Computed values

With DFT-PBE, we obtain for rhombohedral Hf₅CN₄ in No. 166 (-1.5% biaxial strain in the (0001) plane) a cell volume per atom of 11.6 Å³ per atom.
With DFT (LDA), we obtain for BaPbZr2O6 in Pmm2 (-1% uniaxial strain along [010]) a theoretical band gap of 3.25 eV.
Calculations on SnGe8Si in Cm (+3% biaxial strain in the (001) plane) with SevenNet-0 (machine-learned potential) yield a cell volume per atom of 25.1 Å³ per atom.
Calculations on A15 vanadium-gallium with SCAN yield a net magnetization of 0.44 μB per atom.
Calculations on orthorhombic Ga₄TeSeS₂ in No. 42 (-1.5% uniaxial strain along [001]) with LAK yield a theoretical band gap of 0.40 eV.
With DFT-PBEsol, we obtain for monoclinic thorium titanate in No. 15 (+1% uniaxial strain along [010], other dimensions held) (remark: doubtful) an orientationally averaged effective hole mass (harmonic average) of 2.250 m_0.
Calculations on orthorhombic PNbO₄ in No. 65 with DFT-PBE (remark: doubtful: it includes the strain energy of another functional's geometry) yield a ΔH_f of -1.96 eV/atom.
With rigid-ion Morse (force field), we obtain for rutile titanium dioxide (+3% biaxial strain in the (100) plane) (remark: without LO-TO splitting) a top zone-centre optical mode of 847 cm⁻¹. Experimentally, unstrained TiO2 (rutile, P42/mnm) has a highest zone-centre phonon of 826 cm⁻¹ (Raman).
With LAK, we obtain for rhombohedral tantalum niobium carbide (Ta₃Nb₂C₅) in No. 166 (+2% uniaxial strain along [11-20]) an electronic DOS in a window of about ±0.2 eV centered on the Fermi energy of 0.318 states/eV per atom.
Calculations on α-CTa₂ in No. 164 with DFT-PBEsol (remark: doubtful) yield a polarization-averaged intraband plasma energy of 3.594 eV and an in-plane Drude plasma frequency of 3.499 eV.
Calculations on cubic aluminum iron silicide (AlFe₂Si) in No. 225 with DFT (LDA) yield a theoretical band gap of 0.00 eV.
Calculations on monoclinic hafnium zirconium titanium oxide (HfZr₂TiO₈) in No. 3 (at 6 GPa) with DFT-PBEsol yield a cell volume per atom of 13.0 Å³ per atom.
With rev-vdW-DF2, we obtain for trigonal SnSi₂CGe₂ in No. 156 a cell volume per atom of 18.4 Å³ per atom.
With DFT (LDA), we obtain for rhombohedral AgLaNCl in No. 160 (+1% biaxial strain in the (0001) plane) a strain-induced change in total energy of 1.702 meV atom⁻¹ and a mean in-plane stress (negative in compression) of 1.414 GPa.
With LAK, we obtain for gallium nitride (+3% biaxial strain in the (11-20) plane) a lowest zone-center optical phonon frequency (negative if imaginary) of 183.6 cm⁻¹.
Calculations on orthorhombic titanium tin sulfide (TiSnS₄) in No. 65 with DFT-PBEsol yield a theoretical band gap of 0.00 eV.
Calculations on Al3InN4 in I4/mmm with DFT-PBEsol (remark: doubtful) yield a CBM effective mass of 0.33 m_0.
With DFT-PBE, we obtain for Ni3CuSn2 in P-6m2 a theoretical band gap of 0.00 eV.
Calculations on tetragonal Al₅P₄Sb in No. 82 with GFN1-xTB (tight binding) yield an elastic stiffness constant C44 of 44.44 GPa, a polycrystalline Poisson's ratio ν (Hill average) of 0.287, a Vickers hardness (empirical model) of 5.122 GPa, an aggregate compressional wave velocity V_P of 6.269 km s⁻¹, a shear sound speed (polycrystalline) of 3.425 km s⁻¹ and a Debye temperature Θ_D from the average sound velocity of 406.8 K.
Calculations on hcp silver in No. 194 with DFT-PBEsol (remark: without LO-TO splitting) yield a top zone-centre optical mode of 173 cm⁻¹.
Calculations on LuCuSn in P63mc with DFT-PBE yield an electronic DOS in a window of about ±0.2 eV centered on the Fermi energy of 0.152 states/eV per atom.
Calculations on tetragonal Pt₂Ni₂GeSi₃ in No. 99 (+1% biaxial strain in the (001) plane) with DFT-PBE yield an electronic DOS in a window of about ±0.2 eV centered on the Fermi energy of 0.277 states/eV per atom, a strain-induced change in total energy of 2.041 meV atom⁻¹ and a mean in-plane stress (negative in compression) of 2.363 GPa.
Calculations on hexagonal lanthanum chromium germanide (LaCrGe₃) in No. 194 (-3% biaxial strain in the (0001) plane, other dimensions held) with revPBE yield a net magnetization of 0.24 μB per atom. Measurements on unstrained LaCrGe3 (hexagonal, P63/mmc) find a saturation moment per atom of 0.24 μB (magnetization).
With DFT-PBEsol, we obtain for cubic copper zinc arsenide (CuZnAs) in No. 216 (-2% biaxial strain in the (001) plane) a ρ_calc of 6.949 g cm⁻³, an average distance from each atom to its closest neighbor of 2.512 Å, a min. As–1NN distance of 2.512 Å, a maximum distance from As to its first-shell neighbors of 2.512 Å and an out-of-plane strain normal to (001) of 3.222 %.